Crystal	Case	experimental value	Method	Calculated VBM–CBM gap [eV]
corundum V2O3(0001)	4.7 Å film	bulk V2O3 (monoclinic, antiferromagnetic insulator, C2/c): band gap = 0.75 eV (single crystal, optical conductivity)	r2SCAN+D3(BJ)-ATM	0.0